At the DFT (r2SCAN) level, a sheet of WTe2 shows an E_vac − E_VBM of 4.87 eV. According to DFT (r2SCAN), AgFeMo₂O₈ [P2/c] has a magnetic moment per atom of 0.42 Bohr magnetons per atom. According to DFT (PBEsol), CrTiCN [R3m] (-1% biaxial strain in the (0001) plane) (remark: not the ground state) has a magnetic moment per atom of 0.29 Bohr magnetons per atom. At the PBE+D4 level, TlAuP₂ [R3m] shows a volume per atom of 24.0 Å^3/atom. According to PBE+D3(BJ), InGaSSe [P6̄m2] (-2% uniaxial strain along [1-100]) has a wavenumber of the lowest-lying optical phonon at the Brillouin zone centre (negative if imaginary) of 17.42 cm⁻¹. According to DFT (PBEsol), VZr₂CN₂ [P3m1] (on the lattice of HfZr2CN2) has a DOS near EF (about ±0.2 eV) of 0.486 states/eV per atom. At the PBE+U level, Cu₂InAlO₄ [P3̄m1] shows a volume per atom of 12.3 Å^3/atom. At the DFT (PBE) level, Ta₅CN₄ [R3̄m] (at 3 GPa) shows a DOS near EF (about ±0.2 eV) of 0.372 states/eV per atom. According to DFT (PBE), Pb₂SeTe [P4̄m2] has a calculated energy band gap of 0.42 eV. Experimentally, PbSe0.5Te0.5 (alloy, Fm-3m) has a band gap of 0.3 eV (300 K, optical gap). According to PBE+D3(BJ), zinc-blende carborundum (-2% biaxial strain in the (001) plane) has an elastic strain energy of 11.73 meV atom⁻¹ and a mean in-plane stress σ∥ (positive = tensile) of -9.278 GPa. At the r2SCAN+D3(BJ) level, KLi₂F₃ [Immm] (at 4.5 GPa) shows a calculated lowest direct band-gap energy E_dir of 8.075 eV. According to HSE06@PBE, MgZrTa₂O₈ [Cm] (on the lattice of CdZrTa2O8) has a calculated energy band gap of 5.37 eV. At the r2SCANh level, M'-type dysprosium orthotantalate (-2% uniaxial strain along [010]) (remark: not the ground state) shows a magnetic moment per atom of 0.83 Bohr magnetons per atom. According to DFT (r2SCAN), CdPbO₂ [P4/nmm] has a calculated energy band gap of 1.53 eV. At the PBEsol+U level, SrTi₃O₆ [P4/mmm] shows a magnetic moment per atom of 0.20 Bohr magnetons per atom. According to DFT (PBEsol), Sc₃BSn [Pm3̄m] (-1% uniaxial strain along [111]) has a volume per atom of 19.4 Å^3/atom. Experiment gives unstrained Sc3BSn (Pm-3m) a volume of 19.10 Å³/atom (diffraction).